Computed values

compound	space group	system	theory	remark	result	lab value
LuTmO₃	R3̄, No. 148	-	HSE06+D3	4f levels left out	computed bandgap 6.1 eV	-
cubic gallium monophosphide	-	-	r²SCANh	-	computed direct gap E_g^dir 2.93 eV; computed band-gap energy (incl. SOC) 2.29 eV; ρ 4.14 g/cm3; E_hull (compound itself excluded from the hull) -486 meV atom⁻¹	smallest direct gap 2.88 eV (0 K), band gap 2.26 eV (cubic, 300 K), density 4138 kg/m³ (zincblende, 298 K)
In₂Zn₄As₃I₅	Pmm2, No. 25	-	DFT-r2SCAN	-	lightest principal electron mass 0.10 m_0; electron effective mass in the heaviest direction 0.24 m_0; electron density-of-states effective mass 0.15 m_0; energy separation to the next conduction band at the CBM 0.93 eV; smallest vertical gap to the next band up among states near the conduction band edge 0.82 eV; splitting between the spin-up and spin-down conduction band minima 0.00 eV	-
Se5S	P2/c	temperature: 600, bands: hse06, carriers: electrons, doping: 19	strained cells' stresses (r²SCAN+rVV10)	-	longitudinal elastic constant c_l (input to AMSET) 30 GPa	-
CaCo₃O₁₃P₃	P2₁/m, No. 11	-	r²SCAN+U	-	r2SCAN+U BTE phonon MFP at 50% thermal conductivity accumulation at room temperature 8.1 nm; Γ_4ph/Γ_total of heat-carrying phonons at room temperature (r2SCAN+U, BTE) 21.6 %; ratio of polycrystalline (50 nm grains) to single-crystal lattice thermal conductivity at room temperature in r2SCAN+U 83 %	-
Be2B3N7	P-62m	-	r²SCAN+rVV10	-	volume 9 Å³/atom	-
Mg2NbB6	P6/mmm	spin-orbit: if heavy	linear response in r²SCAN	-	EPC constant λ 0.40	-
SbAsTe3	P21/m	-	r²SCAN+rVV10	-	shear modulus G 20 GPa; tensile modulus 49 GPa	-
WNa₄O₅	P2₁/c, No. 14	-	DFT-r2SCAN	-	volume 12 Å³/atom	-
IrSr₂K	R3̄m, No. 166	-	r²SCAN+rVV10	-	ħω_p (largest principal component) 3.12 eV	-
SnZnBeGeAs₄	I4̄, No. 82	(110)-oriented surface	DFT-r2SCAN	-	surface energy σ 0.8 J m-2	-
Al2CrN3	Cmc21	-	DFT-PBEsol	-	ρ 3.82 g/cm3; E_hull (compound itself excluded from the hull) 291 meV atom⁻¹; N(E_F) 0.44 per eV per atom	-
Be2Ge3O8	Pmn21	(010) surface	DFT-r2SCAN	-	surface energy σ 0.8 J m-2	-
sillenite-type TiBi₁₂O₂₀	-	carriers: electrons	DFT-HSE06	-	minimum vertical separation between the two lowest conduction bands near the CBM (HSE06, up to 5 eV) 0.00 eV	-
W₆BeO₁₂	R3̄, No. 148	-	DFT-r2SCAN	-	net magnetic moment μ 0.0 μB per atom	-
CoYC₂	Amm2, No. 38	-	DFT-r2SCAN	-	bulk modulus B_0 179 GPa	-
Cs₂GeCl₂F₂	Fmm2, No. 42	-	r²SCAN+rVV10	-	computed bandgap 4.0 eV	-
alpha-dilanthanum trisulfide	-	-	r²SCAN+rVV10	-	shear modulus G 37 GPa; tensile modulus 95 GPa	-
zinc antimonate (ZnSb₂O₆)	P4₂/mnm, No. 136	-	DFT-r2SCAN	-	net magnetic moment μ 0.0 μB per atom	-
Ag₃Co	P4/nmm, No. 129	-	DFT-r2SCAN	the magnetic order is undecided	net magnetic moment μ 0.5 μB per atom	-
WTaTi₂C₄	P2/m, No. 10	-	DFT-r2SCAN	-	logarithmic moment ω_log of the Eliashberg spectral function at the r2SCAN level 22.5 meV; intrinsic London penetration depth calculated with r²SCAN 50 nm; ξ_clean (r²SCAN) 39 nm; relative spread of the superconducting gap Δ_k across the Fermi surface in r2SCAN 52 %; λ_ep⟨(ħω)²⟩ with the r²SCAN functional 1396 meV²; clean-limit depairing current density 105 MA/cm²	-
Sc2AlSi2	P4/mbm	spin-orbit: if heavy	phonons alone in r²SCAN, at 300 K	-	r2SCAN electron-phonon resistivity at room temperature, SOC-corrected where applicable 26.75 μΩ·cm; electron mean free path λ at room temperature (r2SCAN, with any SOC correction) 9.0 nm	-
germanium(IV) oxide (GeO₂)	Pa3̄, No. 205	carriers: electrons	a model fitted to full electron-phonon transport (PBEsol, on bands fitted to HSE06's)	-	maximum n-type power factor (direction-averaged, from a model fitted to full matrix elements) 6.9 μW/(cm K²)	-
Al₇CuLiO₁₄H₅	R3m, No. 160	-	DFT-r2SCAN	-	volume 8 Å³/atom	-
TlAgI2	I4/mcm	-	DFT-r2SCAN	-	r2SCAN electronic dielectric constant 6.13	-
Rh₂ThLi	P4/mmm, No. 123	spin-orbit: if heavy	the Boltzmann equation for a metal (r²SCAN, scaled by Ziman's formula, with PBEsol's spin-orbit correction)	-	phonon-limited resistivity at 77 K from the Ziman formula (r2SCAN, including any spin-orbit correction) 2.59 μΩ·cm	-
Al₅LiS₈	Pmma, No. 51	-	DFT-r2SCAN	-	E_form -1.3 eV/atom	-
Tl₃AsTe₃	P2₁3, No. 198	temperature: 300	Boltzmann equation in r²SCAN+rVV10	-	Tr(κ_L)/3 at room temperature from DFT (r2SCAN) and the Boltzmann transport equation 0.23 W/mK; worst-direction phonon thermal conductivity k_ph at room temperature (Boltzmann transport, r2SCAN) 0.23 W/mK; r2SCAN Boltzmann-transport lattice thermal conductivity anisotropy (highest/lowest direction) at room temperature 1.00; average frequency-normalised phonon broadening at room temperature from r2SCAN including dispersion interactions 7.0 %; coherence fraction κ_C/(κ_P + κ_C) at room temperature in vdW-corrected r2SCAN 56 %	-
MgHgSb2	P21/c	-	r²SCAN+rVV10	-	net magnetic moment μ 0.0 μB per atom	-
Mn₃Pb₂O₈	P2₁3, No. 198	-	DFT-r2SCAN	-	E_form -1.7 eV/atom	-
Zn₄Ca₂NaN₄F	P2₁/m, No. 11	(001)-oriented surface	DFT-r2SCAN	-	surface energy σ 0.6 J m-2	-
Fe₅Si₃	Cmmm, No. 65	-	revTPSS	-	volume 10 Å³/atom	Fe5Si3 (P63/mcm): volume 11.58 Å³/atom (diffraction)